We ran HSE06+BSE on the francium sodium gallium fluoride Fr₂NaGaF₆ in Fm-3m and found that its Eb (lowest direct exciton) is 1.311 eV, its lowest optically allowed excitonic transition energy is 6.699 eV and its 589 nm refractive index with excitonic contributions included is 1.631. We ran r2SCAN meta-GGA on the yttrium silver oxide Y₃AgO₆ in P2/m (lattice fixed to that of La₃AgO₆) and found that its average nearest-neighbor distance is 2.165 Å and its first-shell ⟨d⟩ at the Y site is 2.451 Å. We ran r2SCAN+SOC on AgSn2 in Fm-3m (+1.6% biaxial strain in the (111) plane) and found that its volume per atom is 25 Å3/atom. We ran DFT (PBEsol) on the Ti-Pd compound Ti₃Pd₅ in P4/mmm ((001) plane strained biaxially by +3%) and found that its calculated bandgap is 0.0 eV. We ran TM on Ru2Ni in P-3m1 (+2.4% biaxial strain in the (0001) plane) and found that its volume per atom is 13 Å3/atom. We ran mBEEF on the titanium ruthenium silicide TiRuSi in Pnma and found that its volume per atom is 14 Å3/atom. Measurements on TiRuSi (Ima2) find a volume of 14.16 Å³/atom (diffraction). When the Co-Ni-Ru compound Co₃NiRu₄ in Im-3m is calculated with r2SCAN meta-GGA, the density of states within about 0.2 eV of the Fermi energy is 1.281 states/eV per atom, the DOS spin polarization near EF is 10.94 % and the largest local magnetic moment (spin contribution) is 2.246 μB. When PtAg5 in P-62m is calculated with DFT (PBEsol), the basal-plane ρλ is 10.08 10⁻¹⁶ Ω m², the ρλ figure of merit for c-axis transport is 10.93 10⁻¹⁶ Ω m², the ν (Hill average) is 0.367, the longitudinal acoustic velocity (polycrystalline average) is 3.945 km/s, the vt (polycrystal) is 1.808 km/s and the Debye temperature derived from elastic moduli is 239.2 K.